## CoAl (space group P213)
PBEsol results
remark: without LO-TO splitting
top zone-centre optical mode: 418 cm^-1

## RuPt (space group P4/mmm, no. 123)
HSE06 results
cell volume per atom: 14.1 Å³/atom

## ZnInAlSe$_3$Te (space group P1, no. 1)
PBEsol results
B$_0$: 37 GPa

## In$_3$AlP$_3$N (space group Pmm2, no. 25)
PBEsol results
wavenumber of the lowest-lying optical phonon at the Brillouin zone centre (negative if imaginary): 55.02 cm^-1

## TiMo$_2$Al$_2$ (space group P4/mbm, no. 127)
r²SCAN results
density of states within about 0.2 eV of the Fermi energy: 0.317 states/eV per atom

## BaPd2Ag4 (space group I4/mmm)
r2SCAN+SOC results
cell volume per atom: 20.0 Å³/atom

## SrCaSn3O8 (space group Cm)
HSE06 results
B$_0$: 117 GPa

## InGa$_2$Al (space group R$\bar{3}$m, no. 166)
PET-MAD-S 1.6 (machine-learned potential) results
cell volume per atom: 19.5 Å³/atom

## Ca2PdCuN2 (space group Pmmm)
MS1 results
remark: doubtful: it includes the strain energy of another functional's geometry
heat of formation: -0.51 eV/atom

## In3P2As (space group Imm2)
LDA results
B$_0$: 68 GPa

## La4GaPS2 (space group P2/m)
r²SCAN results
mean distance between the lanthanum site and the 6 closest atoms: 3.026 angstrom

## Ni$_2$SnSb (space group R$\bar{3}$m, no. 166), constrained to the Au$_2$SnSb lattice
AM05 results
density of states within about 0.2 eV of the Fermi energy: 0.701 states/eV per atom
Fermi velocity averaged over the Fermi surface: 5.206 10⁵ m/s

## La$_2$PdCuGe$_2$ (space group P$\bar{6}$m2, no. 187), +2.4% strain along the [1$\bar{1}$00] axis, no transverse cell relaxation
r²SCAN results
average distance from each atom to its closest neighbor: 2.761 angstrom
minimum distance from La to its nearest neighbors: 3.260 angstrom
distance from La to its farthest first-shell neighbor: 3.327 angstrom

## InGa2PSb2 (space group Cm)
optB88-vdW results
density of states within about 0.4 eV of the Fermi energy: 0.106 states/eV per atom

## Ge$_2$Si (space group P3m1, no. 156), (0001) in-plane biaxial strain of -2.25%
Tersoff (force field) results
cell volume per atom: 21.0 Å³/atom

## BaTaNO$_2$ (space group P4mm, no. 99)
HSE06 results
heat of formation: -2.47 eV/atom

## CdZnAl$_3$InO$_8$ (space group Cm, no. 8)
r²SCAN results
conduction-band effective mass: 0.30 m0

## Sc3ZnS (space group Pm-3m)
PET-OMAD-S (machine-learned potential) results
wavenumber of the lowest-lying optical phonon at the Brillouin zone centre (negative if imaginary): 57.81 cm^-1

## Y$_2$SiS (space group P4/mmm, no. 123)
r²SCAN results
heat of formation: -1.64 eV/atom

## LaCuO2 (space group P63/mmc), +1% biaxial strain in the (0001) plane
r²SCAN results
cell volume per atom: 18.3 Å³/atom
measured: unstrained LaCuO2 (R-3m): volume = 18.10 Å³/atom (diffraction)

## Nb$_3$Mo$_2$Ru (space group P4/mmm, no. 123)
PBEsol+DMFT results
largest long-lived d-shell local moment in the paramagnetic state: 0.081 μB
largest unscreened (instantaneous) d-shell local moment: 1.734 μB
ratio of the quasiparticle effective mass to the band mass: 1.117

## CaLaAgCu (space group F$\bar{4}$3m, no. 216)
PET-OMat-S (machine-learned potential) results
isotropic aggregate V$_P$: 3.617 km s⁻¹
transverse acoustic velocity v$_T$ in polycrystalline form: 1.924 km s⁻¹
Debye temperature from elastic constants: 218.7 K

## Be5Se2Te3 (space group I-4m2), at 6 GPa
r²SCAN results
cell volume per atom: 18.9 Å³/atom

## rutile iridium dioxide, -1.5% uniaxial strain parallel to [001]
HSEsol+SOC results
density of states within about 0.2 eV of the Fermi energy: 0.235 states/eV per atom